| formula | space group | system | experimental value | functional | remark | result |
|---|---|---|---|---|---|---|
| GdN | Fm-3m | - | GdN (Fm-3m): ordered moment = 7 μB (film, 79.4 nm, for Gd, SQUID saturation magnetisation) | HSE06 hybrid DFT | - | μ<sub>spin</sub>(Gd) 6.94 μ_B |
| ZrGeTe<sub>4</sub> | Cmc2<sub>1</sub>, no. 36 | - | a = 3.979, b = 15.93, c = 10.996 Å (150 K, diffraction, on the paper's own axes) | HSE06 hybrid DFT | - | a-axis lattice constant 4.009 Å; lattice parameter b 17.167 Å; c 11.050 Å |
| double perovskite Cs2NaFeCl6 | Fm-3m | - | - | r2SCAN meta-GGA | the highest of several; with HSE06's ε∞ | zone-center LO phonon frequency 293 1/cm |
| bismuthinite (bismuth(III) sulfide) | Pnma, no. 62 | - | Young's modulus = 41.5 GPa | vdW-DF-cx | - | G<sub>iso</sub> 22.6 GPa; E (polycrystalline average) 57.3 GPa; isotropic transverse contraction ratio 0.269; elastic stiffness constant C<sub>11</sub> 55.5 GPa; elastic stiffness constant C<sub>12</sub> 27.3 GPa; elastic stiffness constant C<sub>13</sub> 22.7 GPa |
| rock-salt rubidium iodide | Fm-3m, no. 225 | on the r2SCAN+rVV10 structure | band gap = 6.1 eV (rocksalt) | B3LYP | - | theoretical bandgap 5.27 eV |
| tetragonal thallium indium ditelluride | I4/mcm, no. 140 | - | - | SCAN | - | E<sub>f</sub> -0.41 eV/atom |
| 3C-silicon carbide | - | - | zone-centre TO phonon = 794 cm⁻¹ (zincblende, 298 K) | r2SCAN0 | - | frequency of the q = 0 transverse optical mode 822 1/cm |
| C15 ZrZn<sub>2</sub> | Fd-3m, no. 227 | - | - | vdW-DF2 | - | μ<sub>spin</sub>(Zr) 0.50 μ_B |
| spinel cadmium indate | Fd-3m, no. 227 | - | volume = 13.75 Å³/atom (diffraction) | DFT (PBE) | - | V/N 14.4 Å³/atom |
| titanium mononitride (TiN) | - | - | longitudinal speed of sound = 9.4 km/s (Brillouin scattering), transverse speed of sound = 5.72 km/s (Brillouin scattering), Debye temperature = 636 K (B1, calorimetric, computed per mole of metal atoms, not per mole of all atoms, low-temperature specific heat) | vdW-DF-cx | - | longitudinal wave velocity v<sub>l</sub> 10.1 km s⁻¹; speed of sound (shear) 6.04 km s⁻¹; Debye temp. 941 K |
| lithium hydroxide (LiOH) | P4/nmm, no. 129 | - | a = 3.56 Å (PbO type) | revPBE+D3 | - | a-axis lattice constant 3.540 Å; c 3.863 Å |
| rock-salt KBr | Fm-3m | - | volume = 35.69 Å³/atom (diffraction) | LAK | - | V/N 35.1 Å³/atom |